Computed values

We ran r²SCAN on Hf3Sr8Ge5O24 (I4/mmm) and found that its mass density is 6.84 g cm⁻³, its E_hull (compound itself excluded from the hull) is 27 meV per atom and its cohesive energy is 5.94 eV per atom. When Al34N36H6 (Cm) is calculated with r²SCAN, the atomic volume is 9.9 Å3/atom. When Li2Ni2B (P4/mbm) is calculated with r²SCAN, the E_f is -0.19 eV per atom. When Al2Os2Si (I4/mmm) is calculated with r²SCAN, the K0 is 241 GPa. When LiPdIn2 (Fm-3m) is calculated with r²SCAN+rVV10, the atomic volume is 17.3 Å3/atom. When wulfenite (MoPbO4) (I41/a) is calculated with HSE06, the atomic volume is 15.2 Å3/atom. When it is measured, the volume is 14.90 Å³/atom (diffraction). When the (001) surface of Co2NiPt3 (P21/m) is calculated with r²SCAN, the energy of oxygen adsorption with the regularized-restored SCAN (r²SCAN) functional is 0.44 eV. When Al3In4LiAs6Te2 (P-4m2) is calculated with r²SCAN+rVV10, the mass density is 4.84 g cm⁻³, the E_hull (compound itself excluded from the hull) is 22 meV per atom and the cohesive energy is 3.45 eV per atom. When Ag2BaSiSe3S (Cm) is calculated with r²SCAN+rVV10, the atomic volume is 24.9 Å3/atom. We ran r²SCAN on Ni2HfSi2 (I4/mmm) and found that its K0 is 190 GPa. When Hf3MgN (Cmcm) is calculated with r²SCAN, the K0 is 123 GPa. When a (102)-oriented surface of TaYN2 (Pnma) is calculated with r²SCAN, the surface energy γ is 2.14 J/m². When TiCd3 (P-6m2) is calculated with r²SCAN+rVV10, the E_f is 0.01 eV per atom. When CsPt4CdB2 (I-42m) is calculated with r²SCAN, the K0 is 95 GPa. When Al2NiSc (Cmcm) is calculated with r²SCAN, the E_f is -0.69 eV per atom. We ran r²SCAN+rVV10 on Pt3Te2 (R32) and found that its net magnetic moment μ is 0.00 Bohr magnetons per atom. We ran r²SCAN on a (10-10)-oriented surface of Co2Hf (P63/mmc) and found that its surface energy γ is 2.41 J/m². We ran r²SCAN+D4 on Bi4Li2Te (R-3m) and found that its atomic volume is 31.4 Å3/atom. When Co2MnTaSb2 (I-42d) (face: (1 1 2)) is calculated with the study of a magnetic slab (r²SCAN), the m_surf − m_bulk for the most magnetic element is 0.01 Bohr magnetons. We ran HSE06 on Al7Si28BC28N8 (P3m1) and found that its calculated energy gap is 2.77 eV. We ran r²SCAN+U on Gd15MgTi15SiO48 (P1) and found that its G-modulus is 74 GPa and its elastic modulus is 196 GPa. When AlSF (P42/mmc) is calculated with r²SCAN, the total (electronic + ionic) dielectric constant is 11.6. When RuMg2Ca4O4 (I4/mmm) is calculated with r²SCAN+rVV10, the mass density is 3.90 g cm⁻³, the E_hull (compound itself excluded from the hull) is 81 meV per atom, the cohesive energy is 5.11 eV per atom and the density of states at the Fermi energy is 0.23 per eV per atom. We ran HSE06 on Si3P4 (I-42m) and found that its calculated energy gap is 1.07 eV. We ran r²SCAN on W6OsTiBa16O40 (Cm) and found that its mass density is 7.06 g cm⁻³, its E_hull (compound itself excluded from the hull) is 14 meV per atom and its cohesive energy is 6.09 eV per atom. When Ga8Ru2Ba (Pbam) is calculated with r²SCAN, the calculated energy gap is 0.00 eV. When rhombohedral perovskite AlPrO3 is calculated with HSE06 (remark: 4f levels left out), the calculated energy gap is 5.44 eV. When c-Zr3N4 is calculated with r²SCAN, the calculated energy gap is 1.00 eV. Experiment gives Zr3N4 (I-43d) a band gap of 1.6 eV (cubic Th3P4 type, direct; spectroscopy combined with theory, soft X-ray spectroscopy). We ran r²SCAN on a (010)-oriented surface of Fe4Sr2GeAs3 (Pmn21) and found that its WF is 1.37 eV. We ran HSE06 on Ti6PdPb17O36 (Cm) and found that its calculated Eg^SOC is 1.42 eV. We ran HSE06 on Pb3Ti2W2O13 (Fmm2) and found that its calculated minimum direct band gap is 2.26 eV and its calculated Eg^SOC is 1.75 eV. We ran r²SCAN on NaSr6O8 (P21/c) and found that its proportion of the equilibrium particle surface occupied by the dominant facet type is 67 % and its degree of flatness of the equilibrium particle shape is 3.68.